DFT results

[v2-sregTM] hexagonal PdScSn (P6̄2m), under uniaxial strain of +2% in the [0001] direction: DOS within ~0.2 eV of E_F = 0.372 states/eV per atom
[PBEsol] tetragonal Fe₂Mn₂Ni₃Pt (I4mm): magnetization M = 1.29 μB/atom
[r2SCAN] BaCaAl4Se4Te4 (C222), +1.5% uniaxial strain along [010]: maximum distance from Al to its first-shell neighbors = 2.657 Å, average lateral strain = -0.304 %
[SevenNet-0 (machine-learned potential)] tetragonal B₂Fe₂Pt (P4/mbm) (remark: doubtful: it relaxed to a cell whose proportions differ from the given one's by over 8%): formation enthalpy = -0.18 eV per atom
[HISS] monoclinic Ba₄Sb₅Sn₂ (P2/m): DOS within ~0.4 eV of E_F = 0.310 states/eV per atom
[HSE06] tetragonal Fe₄Si₃Ti (P4/mmm), under biaxial strain of +2% in the (001) plane: computed energy band gap = 1.03 eV
[r2SCAN] trigonal Al₃Cu₃Ni₂Pd₄ (P3m1): ρ = 8.647 g/cm³, avg. NN distance r_NN = 2.479 Å, a = 4.186 Å, c-axis length = 10.31 Å, avg. 1NN shell distance (Al site) = 2.636 Å
[rev-vdW-DF2] Zr2SnSe6 (C2/m): volume = 26.5 Å³ per atom
[PBEsol] NaBaAgHfS4 (P-42c): strong-absorption edge at α = 10 × 10⁴ cm⁻¹ = 2.590 eV, 589 nm reflectivity = 23.62 %, index of refraction at 589 nm = 2.886, Im(ñ) at 589 nm = 0.111, index of refraction at 193 nm = 1.877, Im(ñ) at 193 nm = 1.570
[MACE-MPA-0 (machine-learned potential)] orthorhombic Al₂BP₄Sc (Imm2): lowest zone-center optical phonon frequency (negative if imaginary) = 49.35 cm⁻¹
[HSE06+D3(BJ)] trigonal Pt₂S₂Se₄V (P3m1), AFM, alternating (101̄0) planes: magnetization M = 0.00 μB/atom
[rMS-RPBEl] hexagonal Al₃Cu₂Eu (P6/mmm) (remark: doubtful): DOS within ~0.2 eV of E_F = 1.066 states/eV per atom
[PBEsol+D3] triclinic C₄H₁₆B₅NO₁₁ (P1), under biaxial strain of +1.5% in the (001) plane: computed E_g (direct) = 5.765 eV
[r2SCAN] hexagonal In₃La₃RhSn₂ (P6̄2m): a = 7.766 Å, c-axis length = 4.628 Å, ρ = 7.567 g/cm³, avg. NN distance r_NN = 2.989 Å
[HSE06] tetragonal GeO₄Pb₂ (I4/mmm), at the lattice parameters of Ca₂GeO₄: computed energy band gap = 2.70 eV
[HSE06] rhombohedral B₆Ru₁₂Y (R3̄m) (remark: without LO-TO splitting): highest Γ-point phonon frequency = 638 cm⁻¹
[OFR2] CuSiF6 (R-3): DOS within ~0.2 eV of E_F = 0.668 states/eV per atom, degree of spin polarisation around E_F = -100 %, largest local spin magnetic moment μ_spin = 0.793 μ_B
[HSE06] Al4SiC4 (P63mc), -1% uniaxial strain along [0001]: volume = 11.1 Å³ per atom; vs measured: unstrained Al4SiC4 (P63mc): volume = 11.20 Å³/atom (298 K, diffraction)
[LDA] tetragonal Hg₂Mg₃Se₅ (I4̄m2), under biaxial strain of -0.75% in the (001) plane: computed energy band gap = 0.64 eV
[PBEsol] hexagonal GaPtV (P6₃/mmc) (remark: not the ground state; doubtful): DOS within ~0.2 eV of E_F = 1.044 states/eV per atom
[r2SCAN] rhombohedral Ba₃O₄Zn (R3̄c): CBM effective mass = 0.95 m_0
[HSE06+BSE] C2N2Te (Cmce): lowest direct exciton binding energy = 1.525 eV, index of refraction n at a wavelength of 589 nm accounting for electron-hole attraction = 1.984
[PBEsol] cubic MgSe₄Zn₃ (P4̄3m): computed E_g (direct) = 1.472 eV
[LDA] trigonal MnSe (P3̄m1), under biaxial strain of +2% in the (0001) plane: largest local spin magnetic moment μ_spin = 4.295 μ_B